Computed values

formula & symmetry & system & theory & remark & result & expt. \\
\hline
Sb5O7I & P21/c & - & RPBE & it relaxed far from the starting structure & cell parameter a 7.373 Å; cell parameter along the b axis 15.167 Å; unit-cell edge length c 14.425 Å; unit cell parameter beta 122.50 ° & - \\
Cr$_2$N & P$\bar{3}$1m, no. 162 & - & optB88-vdW & - & m$_{spin}$(Cr) 0.91 Bohr magnetons & - \\
PtAs2 & Pa-3 & - & DFT-LDA & - & bulk modulus 164 GPa & bulk modulus 220 GPa (high-pressure equation of state) \\
Tm$_2$S$_3$ & Ia$\bar{3}$, no. 206 & - & B3LYP & - & mean atomic volume 25.3 A^3/atom & volume 24.35 Å³/atom (diffraction) \\
InSb & - & - & PBE0 & - & ΔE$_f$ -0.25 eV atom⁻¹ & formation enthalpy -30.5 kJ/mol (298.15 K) \\
sulvanite Cu$_3$VS$_4$ & P$\bar{4}$3m, no. 215 & - & revPBE & - & highest Γ-point phonon frequency including LO-TO splitting 438 1/cm & - \\
double perovskite Ba$_2$MgWO$_6$ & - & - & HSEsol & without LO-TO splitting & highest phonon wavenumber at q = 0 (without LO–TO splitting) 850 1/cm & highest zone-centre phonon 813 cm⁻¹ (powder, Raman) \\
alpha-BeH$_2$ & Ibam, no. 72 & - & vdW-DF3-opt2 & - & ΔE$_f$ -0.11 eV atom⁻¹ & BeH2 (phase not stated): formation enthalpy -19.05 kJ/mol, or -0.06581 eV/atom (298 K) \\
Mn$_5$Si$_3$O$_{12}$ garnet & - & - & r2SCAN+D3 & D3 may have made this false & ΔE$_f$ -2.48 eV atom⁻¹ & - \\
cadmium ferrite (CdFe$_2$O$_4$) & - & at the r2SCAN+U geometry & GLLB-SC & - & computed smallest direct gap 4.54 eV & CdFe2O4 (alloy, Fd-3m): smallest direct gap 2.1 eV (film, 130 nm, optical absorption) \\
CdI2-type ZrSe$_2$ & - & - & optB86b-vdW & without LO-TO splitting & highest phonon wavenumber at q = 0 (without LO–TO splitting) 245 1/cm & - \\
rock-salt YS & Fm$\bar{3}$m, no. 225 & - & HSE06+D3 & - & mean atomic volume 20.0 A^3/atom & volume 20.65 Å³/atom (diffraction) \\